DFT results

1. Mo3WN4 (P-6m2), +1.6% uniaxial strain along [11-20]: hybrid DFT (HSE06) calculated band-gap energy 0.00 eV
2. wurtzite GaP (P63mc), -1.5% biaxial strain in the (11-20) plane: DFT-PBEsol calculated band-gap energy 1.05 eV; vs lab value: GaP (P63mc): band gap 2.19 eV (nanostructure, film, 10 K, photoluminescence excitation)
3. ScO2 (C2/m): DD-r²SCANH calculated band-gap energy 6.15 eV
4. Zr2SSeTe2 (P3m1), at 1 GPa: HSE06+D3(BJ) calculated band-gap energy 0.00 eV
5. Hg4Se3Te (R3m), on the lattice of Cd4Se3Te: hybrid DFT (HSE06) calculated band-gap energy 0.00 eV
6. ZnPtIrZr (I-4m2): HSE12s+SOC calculated band-gap energy 0.00 eV
7. CuNa2CsS2 (I4/mmm): DFT (LDA) calculated band-gap energy 2.12 eV
8. Al2NP (R3m), -3.6% biaxial strain in the (0001) plane: SCAN0 calculated band-gap energy 0.67 eV
9. V3C2N (Immm): PBEsol+DMFT calculated band-gap energy 0.00 eV
10. SnIn2ZnN4 (I-4): mBJ calculated band-gap energy 0.80 eV
11. Al2InYN4 (I-4), +4.5% biaxial strain in the (001) plane: B3PW91 calculated band-gap energy 3.08 eV
12. LaOF (P4/nmm), on the lattice of PrOF: DFT (r2SCAN) calculated band-gap energy 2.80 eV